Calculated properties

bare Ru(0001), reaction Hf(NMe2)4 → C8H23HfN4* + H* (by C-H scission; Hf(NMe2)4 = tetrakis(dimethylamido)hafnium) at a full inhibitor layer of benzenethiol (bound by PhSH → C6H5* + S* + ½ H2; 1.9 per nm²), less one molecule per cell,, 1.57 nm² cell, gas at 10 Pa / transition-state theory on rev-vdW-DF2//r²SCAN+rVV10 (remark: not checked against measurements; assumes that the H is carried off; with estimated vibrations) / log10 of the net rate per site in s⁻¹, ignoring competing reactions (150 °C) 4.1 / log10 of the net rate per site in s⁻¹, ignoring competing reactions (250 °C) 2.6 / log10 of the net rate per site in s⁻¹, ignoring competing reactions (350 °C) 1.2
gas-phase dissociation CH2FCN⁻ (much stretched) → CH2F + CN⁻, parent molecule: fluoroacetonitrile / ωB97M-V//ωB97X-D3(BJ) (remark: not checked against measurements) / dissociation energy at 0 K 1.06 eV
aqueous cleavage of the Si-N bond of Si(SiH3)(NH2)2-NHSiH3 (a cluster model of silicon-rich nitride) by F⁻, with 3 extra explicit water molecules and 1 M etchant, via an associative route / r²SCAN-D4/SMD//B3LYP-D4 (remark: this method missed its lab check) / Gibbs energy of the reactant complex relative to the separated reactants (25 °C) 17.3 kJ/mol / Gibbs energy of the first transition state relative to the separated reactants (Si-F forms, 25 °C) 51.8 kJ/mol / Gibbs energy of the first intermediate relative to the separated reactants (adduct, 25 °C) 28.0 kJ/mol / Gibbs energy of the second intermediate relative to the separated reactants (adduct, 25 °C) 57.1 kJ/mol / Gibbs energy of the product complex relative to the separated reactants (25 °C) -1.9 kJ/mol
adsorbate-free Cu (111) facet, surface Cu atom (bonded to 9 Cu, and to Cl of the adsorbate; level with the adsorbate-free surface's top heavy atom; one of 3 alike) beside reacted SiHCl3 (split into Cl2HSi (on Cu) and Cl (on Cu)), at a coverage of 1.14/nm² / RPBE ΔSCF on r²SCAN+rVV10 geometries (remark: its lab check passed, but had no case like this; other products may be lower) / core-level Cu 2p3/2 binding energy (from the Fermi level, calibrated to one measured line) 932.57 eV / core-level Cu 2p3/2 binding-energy shift (relative to the substrate's own line) -0.24 eV
dmap adsorbed on Si-terminated NiSi2(111), dmap: 1-dimethylamino-2-propoxide / r²SCAN+rVV10//rev-vdW-DF2 (remark: the same calculation in rev-vdW-DF2 missed its lab check) / formation energy (against CH4(g), H2O(g), NH3(g) and H2(g)) 2.97 eV
monoclinic IGZO [P2/m], pair made of gallium on the zinc site and a lithium dopant on a zinc site (Ga_Zn–Li_Zn), cations ordered, energetically most favourable configuration at each charge / HSE06 (remark: not checked against measurements) / lowest principal value of the elastic dipole (positive if it expands the crystal) (charge 0) -5.9 eV / middle principal value of the elastic dipole (positive if it expands the crystal) (charge 0) -4.9 eV / highest principal value of the elastic dipole (positive if it expands the crystal) (charge 0) -4.3 eV
*CH3CNCH3 → *CH3CNCH2 + *H on the Al/Ir-terminated IrAl(110) facet / harmonic transition-state theory on RPBE//rev-vdW-DF2 (remark: a stray imaginary mode, so a lower structure may lie near) / log10 of the forward rate constant in s⁻¹ (200 °C) 1.8 / log10 of the forward rate constant in s⁻¹ (300 °C) 3.7 / log10 of the forward rate constant in s⁻¹ (400 °C) 5.1 / log10 of the backward rate constant in s⁻¹ (300 °C, per site at unit coverages) 8.0
a free-standing (110) film of 8 cation layers cut from rutile (P42/mnm) TiO2, bare / LDA on r²SCAN+rVV10 geometries (remark: not checked against measurements) / surface energy (mean of both faces) 0.83 J/m² / magnitude of the difference between its faces' vacuum levels 0.00 eV
cubic perovskite strontium germanate / DD-PBE0 on r²SCAN+rVV10 geometries (remark: its symmetry isn't settled) / calculated band gap 2.38 eV [experimental value: band gap = 2.8 eV (cubic perovskite)]
gaseous Nb(NtBu)Et3 / PBE0-D3(BJ) / Nb-N distance (centre to ligand) 1.737 Å / shortest Nb-C distance (centre to ligand) 2.155 Å / longest Nb-C distance (centre to ligand) 2.167 Å / intrinsic atomic orbital charge on the central Nb 1.27 e / Bader charge on the central Nb 2.15 e
HfO2 film on the Ga-terminated GaAs(001) substrate, model's 12 O atoms bonded to four Hf in the amorphous HfO2 in a stack / PBEsol on HSE06 geometries (remark: atoms' shifts narrowly missed their lab check; one small model of the interface) / mean initial-state O 1s binding-energy shift (relative to the mean line inside the amorphous HfO2) 0.20 eV / lowest initial-state O 1s binding-energy shift (relative to the mean line inside the amorphous HfO2) 0.02 eV / highest initial-state O 1s binding-energy shift (relative to the mean line inside the amorphous HfO2) 0.48 eV
N on O's site in amorphous In-Ga oxide (In:Ga = 1:5), at an O site originally bonded to Ga at 1.87 Å, Ga at 1.94 Å, In at 2.16 Å / HISS (remark: a learned potential made the glass; not checked against measurements, and a related check on crystals missed; a single hole may be bound too weakly; one site in one model; includes a lasting rearrangement of the glass) / transition level below conduction band (+1/0) 1.57 eV / transition level above valence band (+1/0) 2.56 eV
alpha-quartz silicon dioxide, carbon interstitial (C_i), lowest-energy structure taken separately for each charge / r²SCAN (remark: not checked against measurements) / transition level above valence band (0/-1) 4.71 eV / pressure coefficient of the transition level's height above the valence band (0/-1) -62 meV/GPa / pressure coefficient of the transition level's depth below the conduction band (0/-1) 155 meV/GPa
a shorted capacitor of tetragonal (P4mm) PbTiO3 (001) between RuO2-ended SrRuO3(001) electrodes, 17 cation planes thick, ending in PbO, at -3% biaxial strain, cubic perovskite SrRuO3 strained to fit the film, abrupt single-domain model / r²SCAN+rVV10 (remark: not checked against measurements; carriers spilled into the film in r2SCAN+rVV10, so barriers and fields reflect a pinned band edge, not the interface) / out-of-plane polarization in the film's middle as a share of the bulk's 90 %
non-crystalline In-Ga oxide of metal composition In:Ga = 1:2, metal with a share of the trapped electrons at an O vacancy (charge 0) / r²SCAN ΔSCF (remark: not checked against measurements; a learned potential made the glass) / core-level Ga 2p binding-energy shift (relative to its element's mean in the defect-free film, mean over 9 sites where that is Ga) -0.33 eV / core-level Ga 2p binding-energy shift (relative to its element's mean in the defect-free film, lowest of 9 sites where that is Ga) -0.81 eV / core-level Ga 2p binding-energy shift (relative to its element's mean in the defect-free film, highest of 9 sites where that is Ga) 0.06 eV / scatter (1σ) of the core-level Ga 2p binding-energy shift (over 9 sites where that is Ga) 0.31 eV
OH-covered Cu2O(100) (5.6 bridging OH per nm²), a model for native Cu oxide, reaction O-H* + Ru(PhEt)(Et-chd) → O-Ru(Et-chd)(PhEt·H)* (Ru(PhEt)(Et-chd) = (1-ethyl-1,4-cyclohexadiene)(ethylbenzene)ruthenium), 1.43 nm² surface unit cell / rev-vdW-DF2//r²SCAN+rVV10 (remark: r2SCAN+rVV10 missed its lab check on barriers; a lower path may exist) / transition-state energy (relative to the separated reactants) 0.75 eV
non-crystalline In-Zn oxide of metal composition In:Zn = 5:1, O atom (neighbours In at 2.15 Å (which has 5 O), In at 2.19 Å (5 O), In at 2.23 Å (5 O), In at 2.62 Å (5 O); 1.94 Å from the defect) at an O vacancy (charge 0; the missing O was bonded to 4 In; nearest metals In at 2.0 Å, In at 2.1 Å, In at 2.3 Å, In at 2.4 Å and In at 3.5 Å) / LAK on r²SCAN geometries (remark: such values missed their lab check; a learned potential made the glass; it may ionize in a larger cell) / quadrupole coupling C_Q of ¹⁷O -4.01 MHz / field-gradient asymmetry η 0.79
gaseous Mo(C2H4)⁺, sextet, cation of: (ethylene)molybdenum / ωB97X-D3(BJ) / Hirshfeld charge on the Mo atom 0.74 e / Hirshfeld charge on the ethylene ligand 0.26 e / Hirshfeld spin population on the Mo atom 4.72 / Hirshfeld spin population on the ethylene ligand 0.28
electron-induced heterolytic cleavage CCl3Br → CCl2Br⁺ + Cl⁻ in the gas phase / B2GP-PLYP-D3(BJ)//ωB97X-D3(BJ) (remark: not checked against measurements) / thermochemical threshold energy at 0 K 7.22 eV
zinc blende SiGe, pair made of a silicon vacancy and the hydrogen interstitial (V_Si–H_i), alloy with ordered site occupancies, energetically preferred defect structure taken separately for each charge / HSE06 (remark: the spin is unsure; not checked against measurements) / lowest principal value of the elastic dipole (positive if it expands the crystal) (charge -1, Fermi level at the valence band top) -5.9 eV / middle principal value of the elastic dipole (positive if it expands the crystal) (charge -1, Fermi level at the valence band top) -5.9 eV / highest principal value of the elastic dipole (positive if it expands the crystal) (charge -1, Fermi level at the valence band top) 1.6 eV
a shorted capacitor of polar (Pca21) Hf0.5Zr0.5O2 (001) between W(110) electrodes, 8 cation planes thick, ordered alloy, bcc W strained to fit the film, abrupt single-domain model, polarization counted from cubic fluorite, with Al in place of all the outermost cations and 1/2 O removed for each outermost cation at its top interface, polarized toward the top interface / HSE06 band edges on the r²SCAN+rVV10 line-up (remark: this method missed its lab check) / electron barrier (interface that the polarization points away from) 2.03 eV / electron barrier (interface that the polarization points toward) 1.89 eV / hole barrier (interface that the polarization points away from) 3.74 eV / hole barrier (interface that the polarization points toward) 3.88 eV
isolated neutral Sc–As atom pair, lowest state found, E(AB) − E(A) − E(B) / scalar-relativistic LDA (remark: not checked against measurements) / interaction energy (1.2 Å apart) 43.20 eV / interaction energy (1.3 Å apart) 27.33 eV / interaction energy (1.4 Å apart) 16.95 eV / interaction energy (1.5 Å apart) 9.827 eV / interaction energy (1.6 Å apart) 5.066 eV / interaction energy (1.8 Å apart) -0.744 eV
interstitial H near the a-HfO2/a-InGa3Zn2O8 interface, 3.3 Å into the amorphous InGa3Zn2O8 from interface 2, bonded to 1 O at charge +1, bonded to 1 O at charge -1, Fermi level at the VBM of amorphous InGa3Zn2O8, against H2 molecules / r²SCAN (remark: one site in one model; includes a wider rearrangement of the stack; the H stays a proton, with its electrons on the stack's own atoms; not converged with the cell's size; not checked against measurements) / formation energy (charge -1) 2.99 eV
rhombohedral Hf2Be17 [R-3m], crystal structure from r2SCAN / LAK + Boltzmann transport with a constant mean free path (remark: the same calculation in r2SCAN missed its lab check) / apparent carrier density from the size of the mean Hall coefficient at 295 K 2.22 ×10²² cm⁻³ / Hall mobility at 295 K per nm of mean free path 1.54 cm²/(V s)